Calculated properties

Formula & Symmetry & System & Method & Remark & Result & expt. \\
\hline
YScPt2 & P21/m & Ag substituting for Pt (10-fold site), 1 in 16 & optB86b-vdW & - & D(E) averaged from about 0.4 eV below to about 0.4 eV above EF 0.558 states/eV per atom & - \\
AsC2SnTa4 & P-6m2 & neutral Va_C, relative to the pure elements, supercell of 32 atoms & hybrid DFT (HSE06) & doubtful: it includes the strain energy of another functional's geometry & energy of formation 1.7 eV & - \\
NiAgCu3 & R3m & (11-20) surface, 5.2 Å film & DFT (r2SCAN) & - & D(E) averaged from about 0.2 eV below to about 0.2 eV above EF 0.503 states/eV per atom; spin polarization ratio near the Fermi energy -27.50 %; maximum local spin moment 0.763 μB & - \\
BrPoSb & P3m1 & - & rVV10 & - & atomic volume 35 Å3/atom & - \\
Hf3Pd2Zr(110) surface & P4mm & t_film = 9.3 Å & DFT-PBEsol & - & γ_surf 2.0 J/m^2 & - \\
CdIn4La4Mg4Zn3 & P-43m & - & hybrid DFT (HSE06) & doubtful: the k-mesh, or the interpolation on it, may be too coarse & enthalpy of mixing ΔH_mix from the F-43m end members MgLaZnIn and MgLaCdIn 0.282 meV atom⁻¹ & - \\
Fe3Si(0001) surface & P6_3/mmc & t_film = 6.1 Å & DFT (r2SCAN) & - & theoretical band-gap energy 0.0 eV & bulk Fe3Si (Fm-3m): band gap 0 eV (metallic, no gap) \\
Bi2S2Te & R3m & two-dimensional (2D) nanosheet, layer count 1 & DFT (LDA) & doubtful: it includes the strain energy of another functional's geometry & formation enthalpy -0.3 eV/atom & - \\
Hg2GeTe4 & C2 & - & Hartree-Fock & - & theoretical band-gap energy 6.0 eV & Hg2GeTe4 (I-4): band gap 0.4 eV (polycrystal, Goldsmid-Sharp estimate from the measured Seebeck maximum) \\
Al6Cu5Ni(010) surface & Cmmm & t_film = 12.3 Å & HSE12s & doubtful: it includes the strain energy of another functional's geometry & γ_surf 0.7 J/m^2 & - \\
Al8MgNi4 & C2/m & neutral Ni_Al (14-fold site), relative to the pure elements, supercell of 26 atoms & hybrid DFT (HSE06) & doubtful: it includes the strain energy of another functional's geometry & energy of formation 0.1 eV & - \\
As4Ca5P4 & C2/m & - & DFT (r2SCAN) & - & theoretical lowest direct band-gap energy E_dir 1.322 eV & - \\
Ga2Mg5Zn & P6_3/mmc & In_Zn, 1 of 6 replaced & DFT (r2SCAN) & doubtful & D(E) averaged from about 0.4 eV below to about 0.4 eV above EF 0.249 states/eV per atom & - \\
C2O4Sn & C2/c & B_C, 1 of 12 replaced & r²SCAN+rVV10 & - & unit-cell edge length a 10.18 Å; unit-cell parameter b 5.426 Å; c lattice constant 8.014 Å; average bond length at the dopant site (2 nearest neighbors) 1.337 Å; relative change in mean atomic volume -1.528 % & - \\
FeIr2(100) surface & C2/m & t_film = 9.3 Å & hybrid DFT (HSE06) & not the ground state; doubtful: it includes the strain energy of another functional's geometry & γ_surf 2.7 J/m^2 & - \\
CaSr5Zn6 & Cmmm & - & r²SCAN+SOC & - & D(E) averaged from about 0.4 eV below to about 0.4 eV above EF 0.696 states/eV per atom & - \\
RhRu4Sc5(101) surface & P4/mmm & t_film = 9.3 Å & DFT (r2SCAN) & - & average nearest-neighbour interatomic distance 2.652 Å; distance between the top and bottom atomic planes of the slab 8.546 Å; shortest interatomic distance d_min 2.475 Å & - \\
Hg3MgSTe3 & Amm2 & - & PET-MAD-S 1.6 (machine-learned potential) & - & formation enthalpy -0.4 eV/atom & - \\
FH4MnO5P & P-1 & - & HLE17 & - & theoretical widest gap in the density of states around EF 4.494 eV; theoretical HOMO-LUMO gap 4.494 eV & - \\
ZnWO4 & P21/c & (010) surface, 7.0 Å film & GAM & - & electron affinity (EA) 4.9 eV & - \\
Ba4Bi5Sn2 & P2/m & - & AM05 & - & theoretical band-gap energy 0.0 eV & - \\
AlCCo2Y & Cmcm & Rh_Co, 1 of 12 replaced & HSEsol & - & D(E) averaged from about 0.4 eV below to about 0.4 eV above EF 0.367 states/eV per atom & - \\
Al4CrRu5 & P4/mmm & - & DFT-PBEsol & - & formation enthalpy -0.5 eV/atom & - \\
AsPtSr & - & (11-20)-oriented slab, roughly 11 angstroms thick, using the ordered phase's crystallographic axes & HISS+SOC & - & theoretical band-gap energy 0.0 eV & - \\
BiGaO8V2 & P-1 & - & WC & doubtful & hole effective mass mh* harmonically averaged over directions 1.451 m_e & - \\
AlP & P42/mnm & (001) surface, 3.9 Å film & hybrid DFT (HSE06) & - & γ_surf 0.8 J/m^2 & - \\
Au4Y(100) surface & C2/m & t_film = 10.0 Å & rMS-RPBEl & - & D(E) averaged from about 0.2 eV below to about 0.2 eV above EF 0.390 states/eV per atom & - \\
AgCu4PdSn2 & Pm & neutral Pd_Ag, relative to the pure elements, supercell of 32 atoms & hybrid DFT (HSE06) & doubtful: it includes the strain energy of another functional's geometry & energy of formation -1.2 eV & - \\
MgNi5 & - & (010)-oriented slab, film thickness ~11 Å & DFT (LDA) & - & D(E) averaged from about 0.2 eV below to about 0.2 eV above EF 1.505 states/eV per atom; spin polarization ratio near the Fermi energy -62.61 %; maximum local spin moment 0.478 μB & - \\
Ga2Ti & I4_1/amd & - & DFT (r2SCAN) & - & atomic volume 15 Å3/atom & - \\
Be17Hf2 & R-3m & neutral Va_Be (12-fold site), 38-site supercell & DFT-PBEsol & - & D(E) averaged from about 0.4 eV below to about 0.4 eV above EF 0.189 states/eV per atom & - \\
Co4GaMn3(100) surface & I4/mmm & t_film = 6.0 Å & DFT-PBEsol & - & work function Φ 4.8 eV & - \\